Simulation summary

Ni$_2$Au$_2$In$_3$Sn$_3$ (No. 156) by PBEsol → V/N 20.5 Å³/atom
CsCl-type SiRu (Pm-3m) by PET-OMat-S (machine-learned potential) → Hill-averaged shear modulus G$_H$ 117.8 GPa, Young's modulus (Voigt–Reuss–Hill average) 305.2 GPa, second-order elastic constant C$_{11}$ 493.7 GPa, second-order elastic constant C$_{12}$ 126.0 GPa, second-order elastic constant C$_{44}$ 86.75 GPa
In$_4$S$_5$Se (No. 5) by CHGNet 0.3.0+D3(BJ) (machine-learned potential) → V/N 22.8 Å³/atom
SrCaRu$_2$O$_6$ (No. 121), -1.2% isotropic strain within the (001) plane by PBE → ε$_{zz}$ (z normal to the (001) plane) 0.917 %
CdFeOS (No. 160), under uniaxial strain of -1.5% in the [0001] direction by PBE → Fermi velocity averaged over the Fermi surface 1.749 10⁵ m/s, electron spin polarization in an energy window around E$_F$ -59.24 %, maximum site-projected spin moment 3.318 Bohr magnetons
orthorhombic Hf2 N4 Ru1 Ti1 (Pmmm, orthorhombic), at 6 GPa by SCAN → DOS near E$_F$ (about ±0.2 eV) 0.449 states/eV per atom
Li$_3$Fe$_3$PdO$_8$ (No. 166), (0001) biaxial strain, ε$_∥$ = +1.6%, ε$_⊥$ = 0 by PBEsol → net magnetization 0.98 μB per atom
MnFe2Si (Fm-3m) by MACE-MPA-0 (machine-learned potential) → V/N 10.9 Å³/atom [experiment: volume = 10.92 Å³/atom (diffraction)]
Si$_5$C$_4$Ge (No. 160) by r²SCAN (remark: doubtful: it includes the strain energy of another functional's geometry) → heat of formation -0.04 eV/atom
HfZr$_2$TiO$_8$ (No. 10) by RPBE (remark: doubtful) → direction-averaged hole mass m$_h$ (harmonic mean) 0.702 m_0
Mg$_2$CdPAs (No. 156) by SevenNet-l3i5 (machine-learned potential) → min. optical phonon freq. at Γ (imag. as negative) 85.13 1/cm
ZrMnCu$_2$ (No. 99), with the lattice vectors of ZrTiCu$_2$ by r²SCAN → net magnetization 1.15 μB per atom
WVO$_4$ (No. 31), (010) biaxial strain, ε$_∥$ = +3%, ε$_⊥$ = 0 by rSCAN → net magnetization 0.35 μB per atom
Mo$_2$SSe$_3$, 2D sheet, ε = +4% along the shortest lattice translation, zero transverse strain by r²SCAN → calculated band gap 1.29 eV
MgCd$_2$S$_3$ (No. 44) by PBEsol+D3(BJ) → electron effective mass m* 0.17 m_0
Ge4SSeTe2, sheet, +3% biaxial strain in its plane by GLLB-SC → electron effective mass m* 0.26 m_0
SiGe (No. 4) by r2SCAN+SOC (remark: doubtful: it includes the strain energy of another functional's geometry) → heat of formation 0.01 eV/atom
Sn$_2$Ge$_2$SSe$_3$ (No. 6), applied [010]–[001] shear of +1.8% by rev-vdW-DF2 → direction-averaged hole mass m$_h$ (harmonic mean) 0.356 m_0, strain energy per atom 0.298 meV atom⁻¹, shear stress 0.217 GPa
Mg$_2$HgIn$_2$Si (No. 6) by MACE-MPA-0 (machine-learned potential) → V/N 23.0 Å³/atom
GeSi$_5$ (No. 10), at 1 gigapascals by PBEsol → maximum first-shell Ge–neighbour separation r$_{max}$ 2.433 Å, ΔV/V -1.077 %
Sr$_2$BiTaO$_6$ (No. 123) by r²SCAN (remark: doubtful: it includes the strain energy of another functional's geometry) → heat of formation -2.54 eV/atom
Ta$_2$NbVO$_{10}$ (No. 6) by r²SCAN → a 3.923 Å, b lattice parameter 3.780 Å, c 12.70 Å, ρ 5.870 g/cm^3, ⟨d$_{NN}$⟩ 1.833 Å, β angle of the conventional unit cell 90.00 deg
CaPt5 (P6/mmm), -1% biaxial strain in the (11-20) plane by PET-OMat-S (machine-learned potential) → V/N 18.4 Å³/atom
Co4Ni4Si3Ge (Pm), +2% uniaxial strain along [010] by PET-OMat-S (machine-learned potential) → strain energy per atom 3.135 meV atom⁻¹, σ$_{uniaxial}$ (tensile > 0) 4.583 GPa